DFT results

At the B3LYP level, orthorhombic Pb4V2O4(Se2O5)(SeO3)4 [Fdd2, no. 43] (using the r²SCAN-relaxed structure) shows a calculated minimum direct band gap of 3.94 eV.

According to r2SCAN+D4, dysprosium gallium garnet (Dy3Ga5O12) has a cell volume per atom of 11.4 Å^3/atom. Measurements on it find a volume of 11.65 Å³/atom (300 K, diffraction).

According to AM05, epsilon-Cu3Sn [Cmcm, no. 63] has a cell volume per atom of 13.8 Å^3/atom. Experimentally, it has a volume of 14.29 Å³/atom (293 K, diffraction).

At the r2SCAN+D3 level, orthorhombic CsYHgSe3 [Cmcm, no. 63] shows a formation energy per atom of -1.47 eV atom⁻¹.